DFT results

We ran HSE06 on tetragonal BeCdGe₂Sb₄ (No. 82) and found that its cell volume per atom is 28.2 A^3/atom.
We ran r2SCAN+rVV10 on La2ZnPtO6 (R-3) and found that its calculated band gap is 2.23 eV.
When Sn3CdZn2O6 (P3m1) is calculated with PBEsol, the density of states within about 0.4 eV of the Fermi energy is 0.179 states/eV per atom.
We ran PBEsol on AgCdAsO4 (I-4) and found that its lowest q = 0 optical phonon frequency ν_opt (minus sign if imaginary) is 23.86 cm^-1.
As measured, Nb3In (Pm-3n) has a band gap of 0 eV (a metal, no gap). When tetragonal Nb₃In (No. 123) is calculated with r2SCAN, the calculated band gap is 0.00 eV.
When monoclinic Ca₃Cd₂Se₄Te (No. 8) is calculated with PBEsol, the cell volume per atom is 25.5 A^3/atom.
We ran r2SCAN on wurtzite beryllia ((101̄0) in-plane biaxial strain of -2%) and found that its strain energy is 9.550 meV atom⁻¹ and its ⟨σ∥⟩ (tension positive) is -10.91 GPa.
We ran EV93 on monoclinic Sr₄As₂ClBr (No. 10) ((100) in-plane biaxial strain of +1%) and found that its one-third of the trace of the high-frequency dielectric tensor is 5.098 and its directionally averaged long-wavelength refractive index is 2.258.
When cubic Fr₂MoCuI₆ (No. 225) (P = 1 GPa) is calculated with HSE06 (remark: not the ground state), the cell volume per atom is 37.2 A^3/atom.
We ran r2SCAN on tetragonal KNaMg₂P₂ (No. 99) and found that its ΔHf is -0.77 eV per atom.
We ran r2SCAN on MgBeGe2As2P2 (C2) and found that its static relative permittivity is 11.9.
When rhombohedral Cu₂Al₃GaO₈ (No. 166) is calculated with PBEsol, the cell volume per atom is 9.6 A^3/atom.